DFT results

| Crystal | Space group | Theory | Result | expt. |
|---|---|---|---|---|
| EuNaInHg | P4/nmm | PET-OMat-S (machine-learned potential) | isotropic shear modulus μ (Hill approximation) 12.22 GPa; E_Hill 31.50 GPa; single-crystal elastic constant C11 44.52 GPa; single-crystal elastic constant C12 9.21 GPa; single-crystal elastic constant C13 20.31 GPa; single-crystal elastic constant C33 34.69 GPa | - |
| tetragonal ordered Ge0.125Si0.875 | P-4m2 | PET-OMat-S (machine-learned potential) | isotropic shear modulus μ (Hill approximation) 58.79 GPa; E_Hill 142.9 GPa; single-crystal elastic constant C11 171.6 GPa; single-crystal elastic constant C12 26.94 GPa; single-crystal elastic constant C13 53.59 GPa; single-crystal elastic constant C33 142.1 GPa | - |
| cubic Ba2O6PbSn | Fm-3m | MACE-MPA-0 (machine-learned potential) | isotropic shear modulus μ (Hill approximation) 67.35 GPa; E_Hill 170.2 GPa; single-crystal elastic constant C11 224.8 GPa; single-crystal elastic constant C12 67.62 GPa; single-crystal elastic constant C44 60.76 GPa; Poisson's ratio (Voigt–Reuss–Hill average) 0.264 | - |
| CuAu-ordered In0.5Ga0.5P | P-4m2 | MACE-MPA-0 (machine-learned potential) | isotropic shear modulus μ (Hill approximation) 36.21 GPa; E_Hill 93.48 GPa; single-crystal elastic constant C11 126.9 GPa; single-crystal elastic constant C12 38.45 GPa; single-crystal elastic constant C13 57.80 GPa; single-crystal elastic constant C33 108.5 GPa | - |
| cubic diamond (C) | - | WC | isotropic shear modulus μ (Hill approximation) 510.1 GPa; E_Hill 1096 GPa; single-crystal elastic constant C11 1021 GPa; single-crystal elastic constant C12 133.1 GPa; single-crystal elastic constant C44 559.9 GPa | shear modulus = 536 GPa (diamond, treated as isotropic solid), Young's modulus = 1140 GPa (single crystal, GHz ultrasonic interferometry), C11 = 1079 GPa (single crystal, 300 K), C12 = 125 GPa (diamond, single crystal, 298 K, adiabatic), C44 = 577.4 GPa (diamond, single crystal, Brillouin scattering) |
| rhombohedral CdO6Sn2Zn | R3 | MACE-MPA-0 (machine-learned potential) | isotropic shear modulus μ (Hill approximation) 35.54 GPa; E_Hill 97.64 GPa; single-crystal elastic constant C11 248.1 GPa; single-crystal elastic constant C12 124.5 GPa; single-crystal elastic constant C13 74.89 GPa; single-crystal elastic constant C33 162.1 GPa | - |
| monoclinic CaO3Zn2 | C2 | SevenNet-l3i5 (machine-learned potential) | isotropic shear modulus μ (Hill approximation) 24.75 GPa; E_Hill 68.73 GPa | - |
| diamond-cubic Ge | Fd-3m | WC | isotropic shear modulus μ (Hill approximation) 46.34 GPa; E_Hill 113.3 GPa; single-crystal elastic constant C11 114.0 GPa; single-crystal elastic constant C12 45.12 GPa; single-crystal elastic constant C44 56.53 GPa; Poisson's ratio (Voigt–Reuss–Hill average) 0.223 | shear modulus = 54.8 GPa, Young's modulus = 132 GPa, C11 = 128.9 GPa (single crystal, 300 K), C12 = 48.8 GPa (diamond structure, elastic wave velocity), C44 = 68.16 GPa, Poisson's ratio = 0.28 |